Computed values

* Pt-Cu compound PtCu3 (Pmmm, no. 47): MS1 mean atomic volume 12.2 A^3/atom
* InLaOSe2 (Aem2, no. 39): SevenNet-0+D3(BJ) (machine-learned potential) mean atomic volume 22.4 A^3/atom
* V-Pd compound VPd7 (I4/mmm, no. 139), -1% uniaxial strain along [110]: GFN1-xTB (tight binding) mean atomic volume 14.8 A^3/atom
* Sc6Pd4AlIn (I4/mmm): DFT (PBEsol) mean atomic volume 18.5 A^3/atom
* Sc3As2Bi (P-3m1): r2SCAN meta-GGA mean atomic volume 22.5 A^3/atom
* B2AsN (P-4m2, no. 115): DFT-LDA mean atomic volume 9.3 A^3/atom
* WPt2Cu (P4/mmm), -0.75% biaxial strain in the (100) plane: r2SCAN+SOC mean atomic volume 14.2 A^3/atom
* magnesium molybdenum phosphide (Mg3MoP4) (Pmn2_1, no. 31): vdW-DF2 mean atomic volume 25.2 A^3/atom
* Ge3Si2C (P3m1, no. 156), +1.6% biaxial strain in the (11-20) plane: r2SCAN meta-GGA mean atomic volume 18.6 A^3/atom
* Pb4SSe2Te (Pmm2): r2SCAN meta-GGA mean atomic volume 30.5 A^3/atom
* TaP (tantalum phosphide) (R3m, no. 160): PET-OMat-S (machine-learned potential) mean atomic volume 16.1 A^3/atom
* ZnCN2 (zinc cyanamide) (R-3m, no. 166), -2.4% biaxial strain in the (11-20) plane: PET-MAD-S 1.6 (machine-learned potential) mean atomic volume 10.3 A^3/atom [experimental value: unstrained ZnCN2 (I-42d): volume 13.16 Å³/atom (293 K, diffraction)]
* Cs2CdZnF6 (Fm-3m): HSE06 hybrid DFT mean atomic volume 16.7 A^3/atom
* Hf-Ru-Co compound Hf4RuCo (I422, no. 97): PET-OMat-S (machine-learned potential) mean atomic volume 18.9 A^3/atom
* ilmenite-type MgSnO3 (R-3): HSE06 hybrid DFT mean atomic volume 11.2 A^3/atom
* TiPt6Pd (P4/mmm): PET-OMAD-S (machine-learned potential) mean atomic volume 14.8 A^3/atom
* barium gold oxide (BaAuO2) (C2/m, no. 12): HSE06 hybrid DFT mean atomic volume 18.0 A^3/atom
* Ba2Mg3Ga (R-3m): mBEEF mean atomic volume 30.9 A^3/atom
* 1T-hafnium disulfide, -0.75% uniaxial strain along [11-20]: r2SCAN+D3(BJ) mean atomic volume 22.1 A^3/atom
* vacancy-ordered double perovskite rubidium hexachloroplatinate: SOGGA11 mean atomic volume 37.0 A^3/atom [experimental value: volume 26.82 Å³/atom (diffraction)]
* hafnium copper zinc nitride (Hf4CuZnN2) (P-6m2, no. 187): DFT (PBEsol) mean atomic volume 14.9 A^3/atom
* HfV3CN3 (I4mm, no. 107): MACE-MPA-0 (machine-learned potential) mean atomic volume 9.7 A^3/atom
* CdMgSSe (P3m1, no. 156), -1.5% biaxial strain in the (0001) plane: PBEsol+D3 mean atomic volume 24.4 A^3/atom
* calcium germanide (CaGe) (Cmcm, no. 63): r2SCAN-L mean atomic volume 24.4 A^3/atom
* Ni-Pd-Cu compound Ni5PdCu2 (I4/mmm, no. 139): HSE06 hybrid DFT (remark: doubtful) mean atomic volume 12.2 A^3/atom
* cesium thallium fluoride (Cs4TlF5) (I4, no. 79): r2SCAN+D4 mean atomic volume 25.8 A^3/atom
* Si3P4 (P6_3/m, no. 176): PET-OMat-S (machine-learned potential) mean atomic volume 21.8 A^3/atom
* CuAu-ordered GaAlN2 (P-4m2), at 4 GPa: PET-OMAD-S (machine-learned potential) mean atomic volume 10.7 A^3/atom
* SrNiAuCd (R3m): DFT (PBEsol) mean atomic volume 22.8 A^3/atom
* PbGe2SeTe2 (P3m1, no. 156): rVV10 mean atomic volume 29.9 A^3/atom
* Ge2Sn2S3Se (R3m, no. 160): PBE0 (remark: doubtful: it relaxed to a cell whose proportions differ from the given one's by over 8%) mean atomic volume 24.4 A^3/atom
* Li2TeI6 (P-31m, no. 162): rVV10 mean atomic volume 35.0 A^3/atom